The point defect Fe_Zn (site 3 of 4) in Zn2MgO3 (Amm2, #38) (1-in-8 replacement) was studied in MS0, where its computed largest energy gap near the Fermi level equals 0.568 eV and its computed energy separation between the highest filled and lowest empty states equals 0.000 eV. In the lab, Zn2MgO3 (alloy, P63mc) shows a band gap of 3.99 eV (film, optical transmission).
AgAuLaGe2 (I-4m2, #119) was studied in DFT-PBEsol, where its mean atomic volume equals 20.2 Å³/atom.